Computed values

BaMg₆Hg₂ in P4/mmm
functional: HSE06
calculated band gap: 0.00 eV

K2ZnSiTe4 in I-42m
functional: HSE06
calculated band gap: 1.78 eV

FeBi in P63/mmc
functional: r2SCAN
calculated band gap: 0.00 eV

barium nitridoborate in P2₁2₁2₁
functional: HSE06
calculated band gap: 3.59 eV

Cu₂MgSnTe₄ in I4̄2m
functional: HSE06
calculated band gap: 0.89 eV

calcium carbonate in P321
functional: HSE06
calculated band gap: 7.04 eV

Sr₂InRuO₆ in C2/m
functional: r2SCAN
calculated band gap: 1.34 eV

Zr3N4 in Pnma
functional: HSE06 with spin-orbit coupling
calculated band gap: 1.98 eV
measured: band gap = 1.8 eV (optical absorption)

AlHf₁₅N₈ in Imm2
functional: r2SCAN
calculated band gap: 0.00 eV

MgCoGe₂O₆ in C2/c
functional: r2SCAN
calculated band gap: 1.26 eV

Ca₃BN₃ in P4/mmm
functional: DD-RSH-CAM
calculated band gap: 1.76 eV

Mn₄Al₁₁ in P1̄, without spin polarization
functional: r2SCAN
calculated band gap: 0.00 eV